Simulation summary

In experiments on Cu2O (Pn-3m), the volume is 12.96 Å³/atom (diffraction).
Task: estimate the AM05 result for cuprite (Cu2O).
Answer: mean atomic volume 12.7 Å^3/atom

Q: What does r²SCAN give for PdNi2 (space group Immm) (spins ferromagnetic)?
A: The average DOS within approximately ±0.4 eV of the Fermi level is 1.195 states/eV per atom, the spin polarization ratio near the Fermi energy is -76.39 % and the maximum atom-resolved spin moment is 0.865 μB.

Q: What does PET-OMat-S (machine-learned potential) give for Ru4RhCoAl6 (space group P4mm)?
A: The mean atomic volume is 13.2 Å^3/atom.

Task: estimate the PBEsol result for Cs2AuAlI6 (space group P4/mmm, tetragonal) (remark: doubtful).
Answer: average DOS within approximately ±0.2 eV of the Fermi level 0.088 states/eV per atom

Q: What does r²SCAN give for InGa3Al2Sb6 (space group P3m1, trigonal)?
A: The lattice parameter a is 4.381 Å, the unit cell dimension c is 21.73 Å, the ρ_calc is 5.096 g/cm^3 and the nearest-neighbor distance averaged over all atoms is 2.680 Å.

Q: What does PET-OMAD-S (machine-learned potential) give for Cs6CdZnBr10 (space group I-42m) (+3% biaxial strain in the (001) plane)?
A: The mean atomic volume is 39.6 Å^3/atom.

Q: What does GFN1-xTB (tight binding) give for InAl2P3 (space group P3m1, trigonal)?
A: The mean atomic volume is 23.1 Å^3/atom.

Q: What does PBE+U give for Na3LiV2O6 (space group C2/c, monoclinic)?
A: The mean atomic volume is 10.8 Å^3/atom.

Task: estimate the LDA result for SnWSe4 (space group P-6m2).
Answer: lowest zone-center optical phonon frequency (negative if imaginary) 25.44 cm⁻¹

Task: estimate the r²SCAN result for GeSiO4 (space group P321, trigonal) (at 9 GPa).
Answer: mean atomic volume 14.4 Å^3/atom

Task: estimate the MACE-MPA-0 (machine-learned potential) result for MoCoP2 (space group P-3m1, trigonal).
Answer: bulk modulus B_0 229 GPa

Task: estimate the r2SCAN+rVV10 result for a free-standing 2D crystal of MoSTe (remark: doubtful).
Answer: valence band maximum below the vacuum level 4.57 eV

Task: estimate the PBEsol result for Ta3V3GaGe (space group R3, rhombohedral) (at 20 GPa).
Answer: mean atomic volume 13.8 Å^3/atom

Task: estimate the PBE+U result for Gd2Rh5C4 (space group Fmmm).
Answer: E_form 0.08 eV per atom

Q: What does PET-OMAD-S (machine-learned potential) give for Ta3CN2 (space group C2/m, monoclinic) (+0.5% uniaxial strain along [100])?
A: The strain energy per atom is 0.333 meV/atom and the applied uniaxial stress (σ > 0 for tension) is 1.989 GPa.

Q: What does PET-OMat-S (machine-learned potential) give for PdCrO2 (space group C2/m, monoclinic) (+2% biaxial strain in the (001) plane) (remark: doubtful)?
A: The mean atomic volume is 12.2 Å^3/atom.

Q: What does PBE give for ZrNb2TaN4 (space group Cm, monoclinic)?
A: The E_form is -1.07 eV per atom.

Task: estimate the SevenNet-0 (machine-learned potential) result for ScCu2InO4 (space group P2/m) (+1% biaxial strain in the (001) plane, other dimensions held).
Answer: strain energy per atom 2.092 meV/atom and average in-plane stress (σ_xx + σ_yy)/2 (tensile > 0) 2.411 GPa

Experiment gives AgIn2 (I4/mcm) at ambient pressure a volume of 22.17 Å³/atom (diffraction).
Q: What does LDA give for AgIn2 (space group R3m, rhombohedral) (at 2 GPa)?
A: The mean atomic volume is 20.6 Å^3/atom.

Task: estimate the revPBE result for MnFePtNi (space group Pmmm, orthorhombic) (+2% biaxial strain in the (100) plane, other dimensions held) (remark: not the ground state).
Answer: computed bandgap 0.00 eV

Q: What does PBEsol give for LaYRu6Si4 (space group Pmmm, orthorhombic) (-3% biaxial strain in the (010) plane)?
A: The average DOS within approximately ±0.4 eV of the Fermi level is 0.697 states/eV per atom, the strain energy per atom is 32.43 meV/atom and the average in-plane stress (σ_xx + σ_yy)/2 (tensile > 0) is -11.31 GPa.

Q: What does HSE06 give for InBP2 (space group P-4m2, tetragonal) (+1% biaxial strain in the (001) plane)?
A: The computed bandgap is 1.02 eV.

Measurements on unstrained MoB (α, I41/amd) find a band gap of 0 eV (metallic, no gap).
Task: estimate the PW91 result for α-MoB (+3% uniaxial strain along [100]).
Answer: computed bandgap 0.00 eV

In the lab, unstrained S (rhombic α, Fddd) shows a density of 2.07 g/cm³ (293 K).
Task: estimate the PBE+D3(BJ) result for S (space group P3_221, trigonal) (-3% uniaxial strain along [1-100]).
Answer: unit cell dimension c 4.433 Å, ρ_calc 2.305 g/cm^3, nearest-neighbor distance averaged over all atoms 2.085 Å, minimum distance from S to its nearest neighbors 2.083 Å, d_max from S to its first coordination shell 2.087 Å and mean ε_trans 0.897 %